rVV10 run on VCr3B2 (Fmm2) finished: near-Fermi-level density of states (DOS, window half-width ≈ 0.2 eV) = 0.867 states/eV per atom
WC run on CdMgGe2P3As (P1, #1) finished: direction-averaged hole mass m_h (harmonic mean) = 0.200 m₀, enthalpy of mixing ΔH_mix from the C2 end members Cd2Ge2P3As and Mg2Ge2P3As = -1.562 meV per atom
PBEsol+DMFT run on Mn2AlB2 MAB phase (Cmmm), -1% uniaxial strain along [100] finished: computed bandgap = 0.00 eV [experiment: unstrained Mn2AlB2 (Cmmm): band gap 0 eV (metallic, no gap)]
r²SCAN run on HfLi2RbCsSe4 (P2, #3) (remark: without LO-TO splitting) finished: ω_max(Γ) = 395 cm-1
GGA-PBEsol run on CsLiZn2P2 (P-3m1) finished: mean atomic volume = 20.4 A^3/atom
MACE-MPA-0 (machine-learned potential) run on Ta6C3N (R3, #146) finished: mean atomic volume = 12.8 A^3/atom
GGA-PBEsol run on PdB3 (P-6m2, #187) finished: mean atomic volume = 8.5 A^3/atom
GGA-PBEsol run on VTi3Zr4As4 (C2/m, #12) finished: computed bandgap = 0.00 eV
r²SCAN run on NbAg3O4 (Imm2, #44) (remark: doubtful: it relaxed to a cell whose proportions differ from the given one's by over 8%) finished: mean atomic volume = 16.9 A^3/atom
HISS+SOC run on NiAuCaGe2 (I-4m2, #119) finished: mean atomic volume = 18.2 A^3/atom
Stillinger-Weber (force field) run on ZnCd2S2Te (Imm2, #44) (remark: without LO-TO splitting) finished: ω_max(Γ) = 423 cm-1
GGA-PBEsol run on AlB3N4 (P-4m2, #115) finished: computed direct band gap = 3.320 eV